Computed values

| compound | space group | system | experiment | theory | remark | result |
|---|---|---|---|---|---|---|
| eitelite Na₂MgC₂O₆ | - | phosphorus on the oxygen site (P(O)), 1 of 24 replaced | - | DFT-PBE | - | net spin magnetization integrated over the cell 1 μB; maximum local spin moment 0.186 μB |
| TiSiC₂ | P3m1 | (112̄0) slab, t_film = 8.1 Å | - | DFT-PBEsol | - | CBM depth below vacuum 3.40 eV |
| LaNiPt₄ | Cmmm | - | - | DFT-PBE | - | calculated density 14.95 g cm⁻³; average nearest-neighbour interatomic distance 2.698 Å; unit-cell parameter a 5.519 Å; b 9.020 Å; lattice parameter c 4.364 Å; avg. distance from Ni to its 6 NNs 2.618 Å |
| Zn₂SiGeAs₄ | I4̄ | - | - | DFT-HSE06 | - | calculated maximum bandgap in the neighbourhood of the Fermi energy 1.557 eV; calculated ε(lowest unoccupied) − ε(highest occupied) 1.557 eV |
| InAlS₃ | Cc | - | - | PET-OMAD-S (machine-learned potential) | - | bulk modulus B0 26 GPa |
| Pb₄CdTe₅ | I4/m | (110) slab, t_film = 14.2 Å | - | DFT-PBEsol | - | CBM depth below vacuum 3.89 eV |
| MgInGaO₄ | Imma | - | - | SevenNet-l3i5 (machine-learned potential) | - | bulk modulus B0 143 GPa |
| Ca₂HfGeO₆ | Fm3̄m | - | - | DFT-PBE | - | V/N 12.3 Å³/atom |
| Zn₃STe₂ | I4̄m2 | - | - | DFT-PBEsol | - | hole eff. mass (directional harmonic avg.) 0.195 m_0 |
| HfZrSi₂O₈ | I4̄m2 | neutral silicon monovacancy (V(Si)) (site 1 of 2), 36-atom supercell, referenced to the pure elements | - | DFT-PBEsol | - | defect formation enthalpy ΔHf 15.32 eV |
| GaAlN₂ | P3m1 | (112̄0) slab, t_film = 4.8 Å | - | r²SCAN+D3(BJ) | doubtful: it includes the strain energy of another functional's geometry | surface energy σ 2.52 J/m² |
| PbZnO₂ | P4mm | 2D slab, 3L | - | DFT (LDA) | doubtful | CBM depth below vacuum 4.20 eV |
| NaTlGa₂Te₄ | I422 | - | - | vdW-DF-cx | - | bulk modulus B0 34 GPa |
| platinum dibismuthide | I4/mmm | (100) slab, t_film = 5.1 Å | - | DFT-PBEsol | - | electron work function 4.07 eV |
| ZnCdO₂ | - | (110)-oriented film, thickness ≈ 9 Å, indexed as {100} in the underlying cubic cell | - | DFT-r2SCAN | - | ionisation energy 4.89 eV |
| GdPd₂P₂ | I4/mmm | - | - | PBE+U | doubtful | average DOS within approximately ±0.2 eV of the Fermi level 0.271 states/eV per atom; electron spin polarization in an energy window around EF -0.19 % |
| Zr₂S₂TeSe | - | 2D slab | - | DFT-PBEsol | doubtful | electron work function 5.11 eV |
| zircon-type scandium(III) phosphate | I4₁/amd | - | a = 6.574, c = 5.791 Å (diffraction), density 3.7 g/cm³ (tetragonal) | DFT-r2SCAN | - | unit-cell parameter a 6.592 Å; lattice parameter c 5.803 Å; calculated density 3.686 g cm⁻³; average nearest-neighbour interatomic distance 1.639 Å; avg. distance from P to its 4 NNs 1.535 Å |
| GaAlPN | I2₁2₁2₁ | - | - | WC | - | ΔE_mix vs. P4̄m2 GaAlP₂ and P4̄m2 GaAlN₂ 131.8 meV/atom |
| AgScS2 | R3m | (11-20) surface, 7.5 Å film | - | DFT-HSE06 | - | ionisation energy 6.42 eV |
| InSbGaAl₂As₅ | Cm | - | - | PET-MAD-S 1.6 (machine-learned potential) | - | formation enthalpy -0.28 eV per atom |
| zinc-blende InP | F-43m | neutral O interstitial, 32-atom cell, In-rich | - | SevenNet-0 (machine-learned potential) | - | defect formation enthalpy ΔHf -0.98 eV |
| NiAs-type aluminum monophosphide | P6₃/mmc | tellurium on the phosphorus site (Te(P)), -0.5% (0001) epitaxial strain, dopant fraction 1/36 | - | PBE+D4 | doubtful | average DOS within approximately ±0.4 eV of the Fermi level 0.151 states/eV per atom |
| titanium disilicide | - | (001)-oriented film, approx. thickness 7 Å, Ni instead of the outermost Si | - | DFT-PBE | - | average DOS within approximately ±0.2 eV of the Fermi level 1.074 states/eV per atom |